{"compound": "GeVO(PO4)", "space_group": "P2_1/c, No. 14", "method": "r2SCAN+U", "atomic volume [A^3/atom]": 11.7}
{"compound": "Mg6Te5Se", "space_group": "C2/m", "method": "HSE06", "atomic volume [A^3/atom]": 25.1}
{"compound": "AlS", "space_group": "P63/mmc", "method": "optB86b-vdW", "atomic volume [A^3/atom]": 21.8}
{"compound": "Tl4GeS4", "space_group": "Cc, No. 9", "method": "r2SCAN+rVV10", "atomic volume [A^3/atom]": 27.4, "lab value": "volume 27.51 Å³/atom (diffraction)"}
{"compound": "stannite Cu2HgGeTe4", "space_group": "I-42m", "method": "HSEsol", "atomic volume [A^3/atom]": 27.8}
{"compound": "Sc4TiN5", "space_group": "R-3m, No. 166", "method": "r2SCAN", "atomic volume [A^3/atom]": 10.9}
{"compound": "α-GaGeTe", "method": "r2SCAN+rVV10", "atomic volume [A^3/atom]": 27.7}
{"compound": "LiSc3Rh4", "space_group": "Im-3m, No. 229", "method": "r2SCAN", "atomic volume [A^3/atom]": 15.6}
{"compound": "La3HgO", "space_group": "Pm-3m, No. 221", "method": "r2SCAN+rVV10", "atomic volume [A^3/atom]": 25.5}
{"compound": "CdTa2N3", "space_group": "P6_3/mcm, No. 193", "method": "r2SCAN", "atomic volume [A^3/atom]": 11.2}
{"compound": "TaNi6In", "space_group": "P6_3/mmc, No. 194", "method": "r2SCAN+rVV10", "atomic volume [A^3/atom]": 12.1}
{"compound": "BeGeSbP", "space_group": "Cc", "method": "r2SCAN", "atomic volume [A^3/atom]": 21.1}